First-principles data

## InGaAl2N4 (#6)
PET-OMat-S (machine-learned potential) results
cell volume per atom: 12.1 Å^3/atom

## ZrHf3Si4 (#36), Cmc21 ordering, 40% unlike pairs
DFT (PBEsol) results
near-Fermi-level density of states (DOS, window half-width ≈ 0.4 eV): 0.276 states/eV per atom

## Tl2Ba2CuO6 (Cmce), -2.4% biaxial strain in the (001) plane
DFT (PBE) results
remark: doubtful
strain perpendicular to the (001) plane: 1.968 %

## AlBAs2 (#160)
DFT (LDA) results
calculated Eg^dir: 0.643 eV

## AuPdSn2 (P-3m1)
DFT (PBEsol) results
E_form: -0.41 eV/atom

## In2GaAl3N6 (Cm), -2.4% biaxial strain in the (001) plane
PBE0@PBE results
calculated Eg^dir: 3.389 eV

## In2GaAlSb4 (#8)
DFT (PBE) results
polycrystalline shear modulus in the Voigt-Reuss-Hill approximation: 23.33 GPa
E_VRH: 58.90 GPa
Hill-averaged Poisson ratio: 0.263
calculated Vickers hardness (empirical relation): 3.523 GPa
polycrystalline P-wave velocity: 3.772 km/s
vt (polycrystal): 2.141 km/s

## Li3In (#139)
DFT (PBEsol) results
E_form: -0.25 eV/atom

## CdZnO2 (#8)
DFT (PBEsol) results
cell volume per atom: 13.9 Å^3/atom

## Hg2PCl (#156)
DFT (PBEsol) results
E_form: -0.16 eV/atom

## CdSiPSb (#160)
PET-OMAD-S (machine-learned potential) results
cell volume per atom: 25.0 Å^3/atom

## stannic oxide (#9)
MACE-MPA-0 (machine-learned potential) results
cell volume per atom: 23.1 Å^3/atom
lab value: SnO2 (P42/mnm): volume 11.92 Å³/atom (diffraction)